Calculated properties

AM05 predicts that NbWCo6 (P-6m2) (+2.4% biaxial strain in the (0001) plane) has a calculated band gap of 0.0 eV.
PBEsol0 gives In4Al2P3As3 (P3m1) a calculated band gap of 1.8 eV.
LAK gives NaLiZnO2 (I4mm) (at 7.5 GPa) a calculated band gap of 2.5 eV.
r²SCAN gives Mg3As2 (Pn-3m) (+1.6% biaxial strain in the (001) plane) a calculated band gap of 1.0 eV. When unstrained Mg3As2 (cubic, Ia-3) is measured, the band gap is 2.6 eV.
HSE06@PBE predicts that chalcopyrite MgSiN2 (-0.5% uniaxial strain along [001]) has a calculated band gap of 4.8 eV. Measurements on unstrained MgSiN2 (wurtzite-type superstructure, orthorhombic, Pna21) find a band gap of 5.6 eV (powder, X-ray absorption and emission spectroscopy).
revPBE gives Pb6S5Se (P-3m1) (+3% biaxial strain in the (0001) plane) a calculated band gap of 0.3 eV.
LAK predicts that LiPdIn2 (Fm-3m) has a calculated band gap of 0.0 eV.
TPSS gives ScGaO3 (R-3) a calculated band gap of 4.4 eV.